Calculated properties

Q: What does r²SCAN give for Zr₂Cu₇ [C2/m]?
A: The absorption cross section per unit volume of a small sphere in water from 400 to 700 nm is 17 μm²/μm³ and the absorption cross section per unit volume of a small sphere in water from 700 to 1350 nm is 4.2 μm²/μm³.

Q: What does r²SCAN give for AgReO4 [Pmn21]?
A: The electron effective mass m* is 2.80 m₀.

Task: estimate the HSE06 result for RbIrPbH₆ [P3m1].
Answer: theoretical direct gap Eg^dir 3.14 eV, theoretical SOC-corrected band gap 2.65 eV and theoretical min. direct gap (incl. SOC) 2.94 eV

Task: estimate the r²SCAN result for W₂MnB₂ [Immm].
Answer: magnetization 0.45 T and spin polarization at the Fermi level -3 %

Q: What does r²SCAN give for Y₆As₂TeS₃ [C2/m]?
A: The wavelength of the dip in R(λ) is 610 nm and the reflectivity at the dip is 16 %.

Task: estimate the r2SCAN+rVV10 result for Cu₂InGeTe₄ [I-42m].
Answer: Te 5p PDOS at EF (states/eV/Te atom) 0.58

Task: estimate the r²SCAN result for Zr₆AlN [R-3].
Answer: mean atoms-in-molecules (AIM) charge on Zr 0.54 e, mean atoms-in-molecules (AIM) charge on Al -1.24 e and mean atoms-in-molecules (AIM) charge on N -2.03 e

Task: estimate the r²SCAN result for Lu2CoB6 [Pbam].
Answer: unscreened free-carrier plasma energy ħω_p 2.33 eV, smallest principal Drude plasma energy ħω_p 1.68 eV, position of the lowest plasmon resonance 19.73 eV, total solar absorptance of an opaque surface 53 %, light transmittance τv of a 10 nm layer 29 % and width of the photon-energy range with hyperbolic dispersion 0.00 eV

Task: estimate the r2SCAN+rVV10 result for TmSc₂In₃Se₆ [C2/m].
Answer: electron effective mass m* 1.00 m₀

Task: estimate the r²SCAN result for Cu₂AuIn [Pmmn].
Answer: average Bader volume per Cu atom 12.5 Å^3, average Bader volume per Au atom 20.3 Å^3 and average Bader volume per In atom 16.0 Å^3

Task: estimate the r²SCAN result for SrLaIn [Pnma].
Answer: DOS at EF 0.095 per eV per atom

Task: estimate the r²SCAN result for ScWB₂ [P2/c].
Answer: DOS at EF 0.30 per eV per atom

Q: What does r²SCAN give for Fe2CoRh8 [C2/m]?
A: The Fe 3d PDOS at EF (states/eV/Fe atom) is 0.63, the Co 3d PDOS at EF (states/eV/Co atom) is 1.09 and the Rh 4d PDOS at EF (states/eV/Rh atom) is 0.96.

Q: What does r²SCAN give for Sr₂Rh₄CuSn₃ [P-4m2]?
A: The ε″ (interband, 3 eV) is 10 and the ε″ (interband, 5 eV) is 4.1.

Task: estimate the r2SCAN+rVV10 result for C₁₆H₂₀N₂O₆ [P-1].
Answer: n-type DOS effective mass 9.7 m₀, conduction band effective density of states Nc at 300 K 7.6e+20 cm⁻³, splitting between the lowest and second-lowest conduction bands 0.07 eV, effective hole mass 8.4 m₀, m*_DOS,h 9.9 m₀ and effective density of states in the valence band at 300 K 7.9e+20 cm⁻³

Task: estimate the r²SCAN result for Sr₂YRhO₆ [Fm-3m].
Answer: theoretical band gap Eg of the nonmetallic spin channel 3.14 eV

Task: estimate the r²SCAN result for USbS [P4/nmm].
Answer: cell volume per atom 24.7 A^3/atom

Q: What does r²SCAN give for Ca₂Cu₂Zn [C2/c]?
A: The mean atoms-in-molecules (AIM) charge on Ca is 1.31 e, the mean atoms-in-molecules (AIM) charge on Cu is -0.94 e and the mean atoms-in-molecules (AIM) charge on Zn is -0.75 e.

Task: estimate the r²SCAN result for Ac₃PaP₂N₈ [P-3m1].
Answer: n-type DOS effective mass 17 m₀, conduction band effective density of states Nc at 300 K 1.7e+21 cm⁻³, splitting between the lowest and second-lowest conduction bands 0.35 eV, effective hole mass 1.4 m₀, m*_DOS,h 2.7 m₀ and effective density of states in the valence band at 300 K 1.1e+20 cm⁻³

Task: estimate the r²SCAN result for Ca2Rh3PtAs4 [P-4m2].
Answer: formation energy -0.81 eV per atom

Q: What does HSE06 give for cubic double perovskite Ba₂YBiO₆?
A: The theoretical direct gap Eg^dir is 3.86 eV, the theoretical SOC-corrected band gap is 3.90 eV and the theoretical min. direct gap (incl. SOC) is 3.90 eV.

Q: What does r²SCAN give for Ca₄ZrTa₃N₈ [R-3m]?
A: The lightness (L*) is 48, the CIELAB a* is 4, the b* coordinate in CIELAB colour space is -14 and the chroma (C*ab) is 15.

Task: estimate the HSE06 result for GeSiTe₃ [P-31m].
Answer: theoretical SOC-corrected band gap 0.00 eV

Q: What does r2SCAN+U+rVV10 give for MnH₂I₂ [C2/m]?
A: The Weiss temperature is 9.7 K.

Task: estimate the r²SCAN result for SrAg₅ [P6/mmm].
Answer: bulk modulus 70 GPa

Task: estimate the r2SCAN+rVV10 result for boron nitride [P6₃/mmc].
Answer: zz component of the B electric-field-gradient tensor in its principal axis system 2.92 ×10²¹ V/m², ηQ(B) 0.00, size of the B NMR quadrupolar coupling CQ 2.86 MHz, B NQR frequency ν_NQR (highest line) 1.43 MHz, zz component of the N electric-field-gradient tensor in its principal axis system -0.193 ×10²¹ V/m² and ηQ(N) 0.00
In the lab, it shows a quadrupole coupling of 2.922 MHz (for B, for ¹¹B, at room temperature, by nuclear quadrupole resonance, on a flake about 30 nm thick).

Q: What does HSE06 give for Sr₂RuN₂ [I4/mmm]?
A: The theoretical band-gap energy is 0.00 eV.

Task: estimate the r2SCAN+rVV10 result for SrZnAsCl [R-3m].
Answer: cell volume per atom 25.1 A^3/atom

Task: estimate the r2SCAN+rVV10 result for La₂AuSe [Cmcm].
Answer: mean atoms-in-molecules (AIM) charge on La 1.52 e, mean atoms-in-molecules (AIM) charge on Au -1.53 e and mean atoms-in-molecules (AIM) charge on Se -1.51 e

Task: estimate the r2SCAN+rVV10 result for Mg₃ZnTe₄ [P-43m].
Answer: elastic modulus c11 53.8 GPa, elastic modulus c12 35.3 GPa and elastic modulus c44 20.9 GPa

Q: What does r²SCAN give for BaAg₂ZnAl [Imm2]?
A: The DOS at EF is 0.47 per eV per atom.

Q: What does HSE06 give for Tl₄TiSe₄ [P2₁/c]?
A: The theoretical band-gap energy is 2.63 eV.